According to PBEsol, Pb2Sb2O4BrCl (Amm2) (uniaxial strain ∥ [001]: +1.6%) has an average volume per atom of 19.1 A^3/atom. At the PBEsol level, delafossite PdCoO2 (uniaxial strain ∥ [1-100]: +1.5%) shows an average volume per atom of 10.2 A^3/atom. At the HSE12s+SOC level, In3AlTe6 (R3) shows an average volume per atom of 30.8 A^3/atom. According to r2SCAN+rVV10, ZnN6 (C2) has an average volume per atom of 13.5 A^3/atom. At the rVV10 level, RhPI2 (P3m1) shows an average volume per atom of 26.7 A^3/atom. According to HSE06, TaN (P-62m) (+1.6% biaxial strain in the (0001) plane) has an average volume per atom of 11.5 A^3/atom. In the lab, unstrained TaN (P-62m) shows a volume of 11.34 Å³/atom (diffraction). According to optB88-vdW, MnTe (F-43m) (remark: not the ground state) has an average volume per atom of 31.6 A^3/atom. As measured, MnTe (P63/mmc) has a volume of 24.89 Å³/atom (diffraction). At the HSE06 level, LaOs2Si2 (I4/mmm) shows an average volume per atom of 17.8 A^3/atom. According to PET-OMat-S (machine-learned potential), LaCuAl3 (I4mm) has an average volume per atom of 19.8 A^3/atom. According to AFQMC, zinc-blende SrO (F-43m) has an average volume per atom of 21.7 A^3/atom. As measured, SrO (Fm-3m) has a volume of 17.01 Å³/atom (diffraction). According to non-SCC DFTB (tight binding), SiC (P4_2/mnm) has an average volume per atom of 11.2 A^3/atom. In the lab, SiC (R3m) shows a volume of 10.33 Å³/atom (diffraction). At the SevenNet-l3i5 (machine-learned potential) level, Rb2MnI5Br (I4mm) shows an average volume per atom of 39.6 A^3/atom. According to HISS, La4Rh4AgAu (C2/m) has an average volume per atom of 23.5 A^3/atom. According to HSE06, Ca2SrBr6 (P-62m) has an average volume per atom of 28.7 A^3/atom. According to r2SCAN, Ti2PtPd (Cmmm) has an average volume per atom of 15.3 A^3/atom. According to HSE06+D3(BJ), Sn5SiAs6 (Cm) has an average volume per atom of 25.1 A^3/atom. At the PET-OMat-S (machine-learned potential) level, ScGaAl2N4 (Cmmm) (pressurized to 16 GPa) shows an average volume per atom of 9.0 A^3/atom. According to r2SCAN, Li2CdSnSe2Te2 (C2) has an average volume per atom of 29.4 A^3/atom. At the MACE-MPA-0 (machine-learned potential) level, SrSiO3 (Pm-3m) shows an average volume per atom of 10.1 A^3/atom. When SrSiO3 (C2/c) is measured, the volume is 14.87 Å³/atom (293 K, diffraction). According to r2SCAN, ZnO (under biaxial strain of +0.8% in the (10-10) plane) has an average volume per atom of 12.0 A^3/atom. When unstrained ZnO (P63mc) is measured, the volume is 11.80 Å³/atom (diffraction). At the HISS level, kotulskite (PdTe) (uniaxial strain ∥ [0001]: -0.75%) shows an average volume per atom of 21.2 A^3/atom. Experiment gives unstrained PdTe (P63/mmc) a volume of 21.17 Å³/atom (diffraction). At the PBEsol level, LuAlO3 (R-3c) shows an average volume per atom of 9.9 A^3/atom. At the HISS level, WPd3 (I4/mmm) (+1% uniaxial strain along [110]) shows an average volume per atom of 14.6 A^3/atom. According to r2SCAN+SOC, Sc2MoN4 (Fddd) has an average volume per atom of 12.8 A^3/atom. At the r2SCAN-L level, Ba2Ca2As2O (I4/mmm) shows an average volume per atom of 26.7 A^3/atom. According to r2SCAN+D4+SOC, AgCuIn2Se2Te2 (C2) has an average volume per atom of 28.8 A^3/atom. At the PBEsol level, Mn6InGaC2 (Fm-3m) (+2% uniaxial strain along [001]) shows an average volume per atom of 11.2 A^3/atom. According to rSCAN, TaIr7 (Fm-3m) has an average volume per atom of 14.6 A^3/atom. At the r2SCAN level, AgAuPbO2 (C2/c) shows an average volume per atom of 17.9 A^3/atom. At the SevenNet-0 (machine-learned potential) level, Mg2Zr3O8 (C2/m) shows an average volume per atom of 13.4 A^3/atom. At the HSE06 level, SnHg4Se5 (I-4) shows an average volume per atom of 31.1 A^3/atom. At the LDA level, Be4Se3O (P-43m) (uniaxial strain ∥ [110]: +1%) shows an average volume per atom of 13.6 A^3/atom.